Calculated properties

At the HSE06 hybrid DFT level, sulvanite Cu3VS4 in P-43m (remark: without LO-TO splitting) shows a highest-frequency Γ mode without LO–TO splitting of 463 1/cm. When ZnAl2O4 (Fd-3m) is measured, the highest zone-centre phonon is 758 cm⁻¹ (single crystal, Raman). At the vdW-DF-cx level, ZnAl2O4 spinel in #227 (remark: without LO-TO splitting) shows a highest-frequency Γ mode without LO–TO splitting of 754 1/cm. According to revPBE, alpha-Na2IrO3 (remark: without LO-TO splitting) has a highest-frequency Γ mode without LO–TO splitting of 532 1/cm. According to RPBE, Ta2AlC MAX phase in P63/mmc (remark: without LO-TO splitting) has a highest-frequency Γ mode without LO–TO splitting of 650 1/cm. At the MS2 level, fluorite-type SrCl2 in #225 (remark: without LO-TO splitting) shows a highest-frequency Γ mode without LO–TO splitting of 183 1/cm. At the r2SCAN meta-GGA level, monoclinic Cu2SnS3 (remark: without LO-TO splitting) shows a highest-frequency Γ mode without LO–TO splitting of 354 1/cm. When EuS (Fm-3m) is measured, the zone-centre TO phonon is 178 cm⁻¹ (300 K). According to revPBE, rock-salt EuS (remark: without LO-TO splitting) has a highest-frequency Γ mode without LO–TO splitting of 180 1/cm. At the PBE+D3 level, AgGaTe2 in I-42d (remark: without LO-TO splitting) shows a highest-frequency Γ mode without LO–TO splitting of 202 1/cm. Experimentally, AlAs (F-43m) has a highest zone-centre phonon of 363 cm⁻¹ (zinc blende, Raman). At the DFT-LDA level, AlAs (remark: without LO-TO splitting) shows a highest-frequency Γ mode without LO–TO splitting of 358 1/cm. In experiments on Y3Al5O12 (Ia-3d), the highest zone-centre phonon is 857 cm⁻¹ (garnet, powder, 300 K, Raman spectroscopy). At the vdW-DF3-opt2 level, YAG (Y3Al5O12) (remark: without LO-TO splitting) shows a highest-frequency Γ mode without LO–TO splitting of 848 1/cm. Measurements on ErPO4 (I41/amd) find a highest zone-centre phonon of 1060 cm⁻¹ (single crystal, 295 K, polarised Raman scattering). At the r²SCANh level, ErPO4 in I41/amd (remark: without LO-TO splitting) shows a highest-frequency Γ mode without LO–TO splitting of 1083 1/cm. In experiments on LiF (Fm-3m), the highest zone-centre phonon is 305.2 cm⁻¹. According to MS2, LiF (remark: without LO-TO splitting) has a highest-frequency Γ mode without LO–TO splitting of 304 1/cm. As measured, ZnF2 (P42/mnm) has a highest zone-centre phonon of 522 cm⁻¹ (rutile, single crystal, B2g mode). According to r²SCAN, harmonic, rutile ZnF2 (remark: without LO-TO splitting) has a highest-frequency Γ mode without LO–TO splitting of 521 1/cm. When BAs (F-43m) is measured, the highest zone-centre phonon is 698 cm⁻¹ (zinc blende, single crystal, 294 K, Raman spectroscopy). At the PBE+D3 level, cubic BAs (remark: without LO-TO splitting) shows a highest-frequency Γ mode without LO–TO splitting of 698 1/cm. Experimentally, PtS2 (P-3m1) has a highest zone-centre phonon of 343 cm⁻¹ (film, Raman). According to MS2, 1T-PtS2 in #164 (remark: without LO-TO splitting) has a highest-frequency Γ mode without LO–TO splitting of 341 1/cm. As measured, KCoF3 (Pm-3m) has a highest zone-centre phonon of 423 cm⁻¹ (at room temperature, by infrared reflectivity, on a single crystal). According to DFT-LDA, cubic KCoF3 (remark: without LO-TO splitting) has a highest-frequency Γ mode without LO–TO splitting of 486 1/cm. When CuBr (F-43m) is measured, the highest zone-centre phonon is 135 cm⁻¹ (77 K, inelastic neutron scattering). At the optB88-vdW level, zinc-blende CuBr (remark: without LO-TO splitting) shows a highest-frequency Γ mode without LO–TO splitting of 126 1/cm. In the lab, SnTe (Fm-3m) shows a zone-centre TO phonon of 3.2 meV (rock salt, 4 K). At the BLYP level, rock-salt SnTe in #225 (remark: negative for an imaginary frequency, so the structure is unstable in this method; without LO-TO splitting) shows a highest-frequency Γ mode without LO–TO splitting of -68 1/cm. At the r²SCAN+rVV10 level, KPb2Cl5 in #14 (remark: it relaxed far from the starting structure; without LO-TO splitting) shows a highest-frequency Γ mode without LO–TO splitting of 221 1/cm. As measured, MnF2 (P42/mnm) has a highest zone-centre phonon of 476 cm⁻¹ (rutile, single crystal, 298 K, B2g, highest Raman-active mode; infrared modes not listed, Raman scattering). According to PET-OMat, harmonic, on a structure that the potential relaxed and DFT didn't, rutile MnF2 in P42/mnm (remark: without LO-TO splitting) has a highest-frequency Γ mode without LO–TO splitting of 450 1/cm. When AlTi4N3 (P63/mmc) is measured, the highest zone-centre phonon is 592 cm⁻¹ (300 K, Raman scattering). At the BLYP level, AlTi4N3 in #194 (remark: without LO-TO splitting) shows a highest-frequency Γ mode without LO–TO splitting of 569 1/cm. Experiment gives LiYF4 (I41/a) a highest zone-centre phonon of 447 cm⁻¹ (Raman). At the vdW-DF2 level, scheelite LiYF4 (remark: without LO-TO splitting) shows a highest-frequency Γ mode without LO–TO splitting of 452 1/cm. Measurements on AlN (F-43m) find a highest zone-centre phonon of 646 cm⁻¹ (film, infrared spectroscopic ellipsometry). According to r²SCAN0, AlN in F-43m (remark: without LO-TO splitting) has a highest-frequency Γ mode without LO–TO splitting of 680 1/cm. Measurements on PbTe (Fm-3m) find a highest zone-centre phonon of 31.69 cm⁻¹ (300 K, zone-centre TO phonon). According to vdW-DF3-opt2, rock-salt PbTe in #225 (remark: without LO-TO splitting) has a highest-frequency Γ mode without LO–TO splitting of 40 1/cm.